Crystal & Symmetry & Case & experimental value & Theory & Remark & Result \\
\hline
MgCdF4 & Cmmm & +0.5% biaxial strain in the (001) plane & - & PBE & - & volume per atom 13.7 Å3/atom \\
L10 FeNi & P4/mmm & - & volume 11.49 Å³/atom (diffraction) & PBEsol & - & volume per atom 10.8 Å3/atom \\
TiSi4C5 & Imm2, no. 44 & - & - & PET-MAD-S 1.6 (machine-learned potential) & - & lowest zone-center optical phonon frequency (negative if imaginary) 188.1 1/cm \\
VMoN2 & P-3m1, no. 164 & - & - & PBEsol & - & density 7.958 g cm⁻³; mean NN distance 2.081 Å; lattice constant a 2.782 Å; length of lattice vector c 5.446 Å; mean bond length between the V site and its 6 nearest neighbours 2.055 Å \\
GePb7C7Sn & P3m1, no. 156 & - & - & MACE-MPA-0 (machine-learned potential) & - & lowest zone-center optical phonon frequency (negative if imaginary) 13.34 1/cm \\
CuIn & Pm-3m, no. 221 & - & - & r²SCAN & doubtful & mean Fermi velocity ⟨vF⟩ 11.26 10⁵ m/s \\
KTa3O8 & Pmmn & - & - & PBEsol & - & volume per atom 15.5 Å3/atom \\
TiCu3Al8 & C222, no. 21 & - & - & EAM (force field) & doubtful: it relaxed to a cell whose proportions differ from the given one's by over 8%; without LO-TO splitting & ω_max(Γ) 322 1/cm \\
sodium yttrium fluoride (NaYF4) & R-3m, no. 166 & - & - & rVV10 & doubtful & mh* (harmonic average over directions) 2.249 m0 \\
ScInN2 & R-3m, no. 166 & (10-10)-plane biaxial strain: +2% & - & HSE06 & - & computed Eg (direct) 3.075 eV \\
MoVS4 & P-6m2 & - & - & WC & doubtful: it includes the strain energy of another functional's geometry & E_f -1.05 eV atom⁻¹ \\
TiGeSiO6 & P2, no. 3 & uniaxial strain ∥ [010]: -3%, transverse dimensions constant & - & r²SCAN & - & mean NN distance 1.665 Å; smallest first-neighbour distance of silicon 1.603 Å; distance from Si to its farthest first-shell neighbor 1.609 Å \\
Al4B3P7 & Cm, no. 8 & - & - & PBE+D3 & doubtful & electron band mass 0.33 m0 \\
WSTe & R3m, no. 160 & - & - & TASK & - & mh* (harmonic average over directions) 0.698 m0 \\
VPt3Se8 & P2/m, no. 10 & - & - & SevenNet-l3i5 (machine-learned potential) & doubtful: it includes the strain energy of another functional's geometry & E_f -0.40 eV atom⁻¹ \\
SnBi4Te7 & P-3m1, no. 164 & (0001)-plane biaxial strain: +1.2% & - & rev-vdW-DF2 & doubtful: the gap is so narrow that the bands may be inverted & electron band mass 0.10 m0 \\
Sr2SnTiO6 & P4/mmm, no. 123 & - & - & PBE & - & E_f -2.66 eV atom⁻¹ \\
spinel magnesium scandium sulfide & - & - & volume 21.43 Å³/atom (diffraction) & PET-MAD-S 1.6+D3(BJ) (machine-learned potential) & - & volume per atom 21.3 Å3/atom \\
FeMnSbO6 & P42nm, no. 102 & - & - & PBE+U & - & E_f -1.82 eV atom⁻¹ \\
zinc-blende GaSb & F-43m & - & highest zone-centre phonon 226 cm⁻¹ (by Raman scattering, on a bulk sample) & PBE+D3 & without LO-TO splitting & ω_max(Γ) 214 1/cm \\
TaWTe4 & - & 2D form, ε_biax = -1% in plane & - & PET-OMat-S (machine-learned potential) & - & energy relative to the unstrained structure 1.855 meV atom⁻¹; avg. in-plane σ2D (tension > 0) -0.824 N/m \\
K2BiCPO7 & P21/m & +3% uniaxial strain along [100] & - & HSE06@PBE & - & computed band gap Eg 5.38 eV \\
NaBr2F & P4/mmm, no. 123 & at p = 1 GPa & - & PET-MAD-S 1.6+D3(BJ) (machine-learned potential) & - & volume per atom 22.4 Å3/atom \\
CuBaH3 & Pm-3m & - & - & r²SCAN & doubtful & electronic DOS in a window of about ±0.2 eV centered on the Fermi energy 0.050 states/eV per atom \\